compound & symmetry & method & volume [Å³ per atom] & measured \\
\hline
Fe$_{3}$Co$_{2}$Ga$_{3}$ & Cmmm & r²SCAN & 12 & - \\
half-Heusler MgCuSb & - & r²SCAN+rVV10 & 20 & volume = 19.55 Å³/atom (diffraction) \\
CsAu4Ga4 & I4/m & r²SCAN & 22 & - \\
KAuS & Cmcm & r²SCAN+rVV10 & 30 & volume = 26.89 Å³/atom (diffraction) \\
Sr$_{7}$Y$_{2}$O$_{10}$ & R$\bar{3}$m & r²SCAN+rVV10 & 16 & - \\
In$_{2}$AsP & Pmn2$_{1}$ & HSE06 & 27 & - \\
Mg$_{3}$As$_{2}$I$_{12}$ & P2 & HSE06 & 41 & - \\
MgIn$_{2}$Cl$_{6}$ & R3 & r²SCAN+rVV10 & 26 & - \\
Li2Sr4Ca7Si4S14 & P-3m1 & r²SCAN+rVV10 & 23 & - \\
BeAl$_{2}$Se$_{4}$ & Pmn2$_{1}$ & r²SCAN+rVV10 & 22 & - \\
aluminum tantalate & I4$_{1}$md & HSE06 & 10 & AlTaO4 (C2/m): volume = 11.73 Å³/atom (diffraction) \\
CaCu3V4O12 & R-3 & r²SCAN+U & 10 & CaCu3V4O12 (Im-3): volume = 9.66 Å³/atom (diffraction) \\